Computed values

At the GGA-PBEsol level, tetragonal TaNbC2 (#123) shows a ΔE_f of -0.7 eV/atom.

According to GGA-PBEsol, tetragonal Hf2N2O (#139) (remark: without LO-TO splitting) has a highest Γ-point phonon frequency of 811 1/cm.

According to LDA, Sb (P63/mmc) has a near-Fermi-level density of states (DOS, window half-width ≈ 0.2 eV) of 0.672 states/eV per atom and an average Fermi velocity of 11.05 10⁵ m/s.

According to GGA-PBE, Ag (Fm-3m) has a V/N of 18 Å3/atom. Measurements on it find a volume of 16.87 Å³/atom (diffraction).

At the GGA-PBE level, ZrMnAuIn (P4mm) (+2% biaxial strain in the (110) plane) shows a total magnetic moment per atom of 0.7 μ_B/atom.

At the vdW-DF-cx level, GaInAsSb (R3m) shows a lowest zone-centre optic mode frequency (negative when imaginary) of 39.97 1/cm.

At the GW (G₀W₀@PBEsol) level, 2H β-gallium monoselenide ((0001) plane strained biaxially by +1.6%) shows a calculated energy gap of 1.3 eV. Measurements on unstrained GaSe (P63/mmc) find a band gap of 2.0 eV.

At the PET-OMat-S (machine-learned potential) level, hexagonal Ba2AgAuP2 (#187) shows a G_VRH of 31.16 GPa, an E_VRH of 78.74 GPa, an elastic stiffness c11 of 112.9 GPa, an elastic stiffness c12 of 39.69 GPa, an elastic stiffness c13 of 31.68 GPa and an elastic stiffness c33 of 77.84 GPa.

According to r²SCAN, tetragonal Sr2TiNbO6 (#123) (+1.6% [001] uniaxial strain, lateral dimensions fixed) has a near-Fermi-level density of states (DOS, window half-width ≈ 0.2 eV) of 0.198 states/eV per atom.

According to r²SCAN+rVV10, orthorhombic WMoN2 (#25) has a near-Fermi-level density of states (DOS, window half-width ≈ 0.2 eV) of 0.505 states/eV per atom.

At the GGA-PBEsol level, monoclinic HfZrCN (#10) (initialized in form 1 of P2/m) shows a d_min(Zr–any atom) of 2.285 Å.

At the SevenNet-l3i5 (machine-learned potential) level, cubic MgBa2TeO6 (#225) shows a lowest zone-centre optic mode frequency (negative when imaginary) of 117.0 1/cm.

At the r²SCAN level, a sheet of NiCl2 shows a total magnetic moment per atom of 0.7 μ_B/atom.

At the PET-OMAD-S (machine-learned potential) level, hexagonal zirconium(III) nitride (#194) (remark: without LO-TO splitting) shows a highest Γ-point phonon frequency of 631 1/cm.

According to SevenNet-0+D3(BJ) (machine-learned potential), monoclinic Hf2ZrTiO8 (#6) ((010) plane strained biaxially by +4.5%) has a V/N of 12 Å3/atom.

According to GGA-PBEsol, orthorhombic KYNiO3 (#44) has a V/N of 13 Å3/atom.